Simulation summary

Ga2TeSe (space group Cm, No. 8) by PET-OMat-S+D3(BJ) (machine-learned potential) -> cell volume per atom 27 Å^3/atom
SnSb2Te4 (space group R-3m, No. 166) by LDA -> cell volume per atom 31 Å^3/atom; vs experimental value: volume = 31.94 Å³/atom (diffraction)
L10 NiFe by EAM (force field) -> cell volume per atom 10 Å^3/atom; vs experimental value: volume = 11.49 Å³/atom (diffraction)
AlGaPAs (space group Pm) by LDA -> cell volume per atom 21 Å^3/atom
hafnium titanium oxide HfTi3O8 (space group Immm, No. 71) by PBEsol -> cell volume per atom 11 Å^3/atom
BaSrScTaO6 (space group F-43m) by LDA -> cell volume per atom 13 Å^3/atom
gallium aluminum oxide GaAlO3 (space group Cm, No. 8) by SevenNet-l3i5 (machine-learned potential) -> cell volume per atom 10 Å^3/atom
gold copper germanide AuCuGe2 (space group P-3m1, No. 164) by PBE -> cell volume per atom 18 Å^3/atom